Formula, Space group, System, Method, Remark, V/N [Å³/atom], experimental value
Hf6Ag5Au, No. 35, -, r²SCAN, -, 19.3, -
SnS, Cmc21, -, vdW-DF, -, 29.4, SnS (Pnma): volume 24.31 Å³/atom (diffraction)
Ba4Ga3Si5, P3m1, -, r²SCAN, -, 26.3, -
CsRbGe2F6, No. 6, -, LDA, -, 18.4, -
Nb4CN3, No. 38, -, HSE06, -, 10.8, -
CaCoAuGe2, No. 22, -, PET-OMat-S (machine-learned potential), -, 18.8, -
La2BiAs, No. 166, -, rMS-RPBEl, -, 32.9, -
SrCaO2, I41/amd, +1.5% uniaxial strain along [110], PBEsol, -, 15.3, -
LaScNi2Sn2, No. 164, pressure: 2 GPa, OFR2, -, 20.0, -
CoMo3, No. 71, -, HISS, -, 14.6, -
Tl2CdSnTe4, No. 121, -, SOGGA11, -, 48.6, -
AgNCO, No. 63, "biaxial ε∥ = +1%, (100) plane", HSE06+D3, doubtful: it relaxed to a cell whose proportions differ from the given one's by over 8%, 15.9, -
Zr3Ni, No. 123, -, MACE-MPA-0 (machine-learned potential), -, 19.8, -
SbSeO, I4/mmm, -, PBEsol, -, 18.8, -
AgSbS, No. 12, pressure: 3 GPa, HISS, -, 23.0, -
chalcopyrite BeSiN2, -, -, mBEEF, -, 8.3, BeSiN2 (Pna21): volume 8.36 Å³/atom (diffraction)
Sr2CuO3, Immm, +2% uniaxial strain along [001], HSE06, -, 14.6, unstrained Sr2CuO3 (Immm): volume 14.54 Å³/atom (diffraction)
Pt5AlGa, P4/mmm, -, PET-OMat-S (machine-learned potential), -, 16.0, -
ScInN2, No. 25, -, r²SCAN, -, 12.0, -
Zr2N, No. 141, "biaxial ε∥ = +4.5%, (001) plane", mBEEF, -, 17.0, -
La6MnZnN2, No. 139, -, HSE06, doubtful, 25.6, -
V5Ru, No. 65, "biaxial ε∥ = +1.5%, (100) plane", PBEsol, -, 13.0, -
Ruddlesden-Popper Ba2SnO4, No. 139, "biaxial ε∥ = -1.6%, (001) plane", PBEsol, -, 15.9, unstrained Ba2SnO4 (I4/mmm): volume 16.17 Å³/atom (diffraction)
Ga2Al2BAs5, No. 160, "biaxial ε∥ = +0.5%, (10-10) plane", PET-OMat-S+D3(BJ) (machine-learned potential), -, 21.1, -
TaNiSi, P-62m, -, r²SCAN, -, 13.3, -
In2Mg, C2/m, -, SG4, -, 23.5, -
Cu2HgIn2SeS4, No. 8, -, r²SCAN, -, 22.8, -
HfSeTe, P3m1, at 3 GPa, optB88-vdW, -, 26.5, -
hcp Ca, -, -, PET-OMAD-S (machine-learned potential), -, 40.6, "Ca (Fm-3m): volume 43.63 Å³/atom (299 K, diffraction)"
Mg2SSe, No. 166, "biaxial ε∥ = -0.5%, (0001) plane", optB88-vdW, -, 19.4, -
AlBN2, No. 156, -, TPSS, -, 8.3, -
SrV2O6, C2/m, -, r²SCAN, -, 13.1, SrV2O6 (Pnma): volume 12.49 Å³/atom (diffraction)